tetragonal Fe1 Rh1 (I4$_{1}$/amd) was studied in LDA, where its density of states within about 0.2 eV of the Fermi energy equals 1.563 states/eV per atom, its average v$_{F}$ equals 2.334 10⁵ m/s, its spin polarization near E$_{F}$ equals 14.73 % and its largest local spin magnetic moment μ$_{spin}$ equals 2.727 Bohr magnetons. Measurements on Fe1 Rh1 (CsCl structure, Pm-3m) find an ordered moment of 3 μB (for Fe, neutron scattering).
tetragonal Ge2 W1 (I4/mmm) (+3.6% equibiaxial strain in (001)) was studied in r2SCAN, where its density of states within about 0.2 eV of the Fermi energy equals 0.183 states/eV per atom, its average v$_{F}$ equals 4.136 10⁵ m/s, its strain energy per atom equals 48.04 meV atom⁻¹ and its mean in-plane stress σ$_{∥}$ (positive = tensile) equals 13.22 GPa.